PET-OMat-S+D3(BJ) (machine-learned potential) predicts that Cd2 I1 P1 in R3m, rhombohedral (under biaxial strain of -1.5% in the (0001) plane) (remark: without LO-TO splitting) has a top zone-centre optical mode of 297 cm^-1.
r2SCAN+D4 predicts that monoclinic KO3Cl (remark: without LO-TO splitting) has a top zone-centre optical mode of 992 cm^-1. As measured, it has a highest zone-centre phonon of 982 cm⁻¹ (Raman).
PET-OMAD-S (machine-learned potential) gives Si4 Ta1 V1 in Amm2, orthorhombic (remark: without LO-TO splitting) a top zone-centre optical mode of 446 cm^-1.
GFN1-xTB (tight binding) predicts that ordered Si0.5Ge0.5 in P3m1, trigonal (remark: without LO-TO splitting) has a top zone-centre optical mode of 386 cm^-1. Experimentally, Si0.5Ge0.5 (diamond-type random alloy, Fd-3m) has a highest zone-centre phonon of 490 cm⁻¹ (film, 300 K, Raman scattering).
MACE-MPA-0 (machine-learned potential) predicts that CaGeCO in P3m1 (remark: without LO-TO splitting) has a top zone-centre optical mode of 814 cm^-1.
DFT-PBEsol gives ordered Cd0.25Mg0.75F2 in C2/m, monoclinic (remark: without LO-TO splitting) a top zone-centre optical mode of 500 cm^-1.
DFT (LDA) gives a sheet of I1 P1 Zr1 (under an in-plane biaxial strain of +3%) (remark: without LO-TO splitting) a top zone-centre optical mode of 303 cm^-1.
DFT-PBE predicts that cubic Laves phase NaAu2 (under biaxial strain of -1.5% in the (001) plane, other dimensions fixed) (remark: without LO-TO splitting) has a top zone-centre optical mode of 205 cm^-1.
PET-OMat-S (machine-learned potential) gives Ga5AlP5Sb in P3m1 (remark: without LO-TO splitting) a top zone-centre optical mode of 426 cm^-1.
DFT-PBE gives Ge3Sn in C2/m (remark: without LO-TO splitting) a top zone-centre optical mode of 254 cm^-1.
PET-MAD-S 1.6 (machine-learned potential) predicts that ordered Sn0.5Ge0.5 in Fm-3m, cubic (remark: without LO-TO splitting) has a top zone-centre optical mode of 102 cm^-1.
DFT-PBEsol gives VIrSi in F-43m (remark: without LO-TO splitting) a top zone-centre optical mode of 318 cm^-1.
rigid-ion Morse (force field) gives Ba2 O9 Sn3 Sr1 in P-3m1, trigonal (remark: without LO-TO splitting) a top zone-centre optical mode of 808 cm^-1.
MACE-MPA-0+D3(BJ) (machine-learned potential) gives BaSrTi2O6 in Cm (+1% biaxial strain in the (001) plane) (remark: without LO-TO splitting) a top zone-centre optical mode of 745 cm^-1.
DFT-PBE predicts that ordered In0.5Al0.5Sb in P-4m2, tetragonal (under biaxial strain of -2.25% in the (001) plane, other dimensions fixed) (remark: without LO-TO splitting) has a top zone-centre optical mode of 315 cm^-1.
DFT-PBEsol predicts that Mo1 Ta1 in Pm-3m, cubic (remark: without LO-TO splitting) has a top zone-centre optical mode of 230 cm^-1.
DFT (r2SCAN) gives B2 VRu in Pm-3m (remark: without LO-TO splitting) a top zone-centre optical mode of 56 cm^-1.
MACE-MPA-0 (machine-learned potential) gives Ag1 K5 S3 in P-62m, hexagonal (remark: without LO-TO splitting) a top zone-centre optical mode of 237 cm^-1.
DFT-PBE predicts that fluorite titania (remark: without LO-TO splitting) has a top zone-centre optical mode of 562 cm^-1. In the lab, TiO2 (rutile, P42/mnm) shows a highest zone-centre phonon of 826 cm⁻¹ (Raman-active B2g mode).
optB88-vdW gives germanium(IV) selenide (GeSe2) in P-3m1, trigonal (remark: without LO-TO splitting) a top zone-centre optical mode of 255 cm^-1.
DFT-PBE gives As2 Ga3 Sb1 in P3m1, trigonal (remark: without LO-TO splitting) a top zone-centre optical mode of 246 cm^-1.
PET-MAD-S 1.6 (machine-learned potential) predicts that Si in Ia-3 (at 1.5 GPa) (remark: without LO-TO splitting) has a top zone-centre optical mode of 466 cm^-1. Experiment gives Si (Fd-3m) at ambient pressure a highest zone-centre phonon of 520 cm⁻¹ (Raman scattering).
GFN1-xTB (tight binding) gives Ni6MoSi6 in P6/mmm (remark: without LO-TO splitting) a top zone-centre optical mode of 394 cm^-1.
PET-OMat-S (machine-learned potential) predicts that barium indium niobate (Ba2InNbO6) in P4/mmm, tetragonal (remark: without LO-TO splitting) has a top zone-centre optical mode of 694 cm^-1.